Simulation summary

- orthorhombic Cd2CrGe2 (space group Imm2): DFT (PBEsol) (remark: doubtful) volume 20.6 Å³/atom
- trigonal Hf2VCN2 (space group P3m1): DFT (PBE) volume 11.0 Å³/atom
- HfNb4C2N3 (space group R3m), at 8 GPa: TPSS volume 11.1 Å³/atom
- MoSSe (space group P-6m2), -1.5% uniaxial strain along [11-20]: DFT-LDA volume 18.1 Å³/atom
- monoclinic YNbO4 (space group P2_1/c): DFT (PBEsol) volume 13.0 Å³/atom; vs measured: YNbO4 (C2/c): volume = 12.36 Å³/atom (diffraction)
- hexagonal RhCu (space group P-6m2): r2SCAN meta-GGA volume 12.9 Å³/atom
- monoclinic Pb3ZrTi2O9 (space group Pm), +1.5% isotropic strain within the (001) plane: DFT (PBEsol) volume 13.4 Å³/atom
- orthorhombic Ru2IrCuAl4 (space group Pmmm), +1.5% isotropic strain within the (100) plane: DFT (PBE) volume 13.8 Å³/atom
- tetragonal KScTi2O6 (space group P4/mmm): MACE-MPA-0+D3(BJ) (machine-learned potential) volume 11.3 Å³/atom
- TiW6 (space group Fmmm): EAM (force field) volume 16.1 Å³/atom
- hexagonal B6N5P (space group P-6m2): GFN1-xTB (tight binding) volume 10.1 Å³/atom
- monoclinic TiRuNi2Si8 (space group P2/m), at 4 GPa: r2SCAN meta-GGA volume 13.9 Å³/atom
- TiWN2 (space group R-3m): DFT (PBE) volume 9.9 Å³/atom
- monoclinic NiCuSe2S2 (space group P2/m), +0.5% uniaxial strain parallel to [001]: DFT (PBE) volume 17.8 Å³/atom
- HfZr2TiO8 (space group C222): DFT (PBEsol) volume 13.4 Å³/atom
- Ta2Se8I (space group I422), -1.6% biaxial strain in the (001) plane: PET-OMat-S (machine-learned potential) volume 27.6 Å³/atom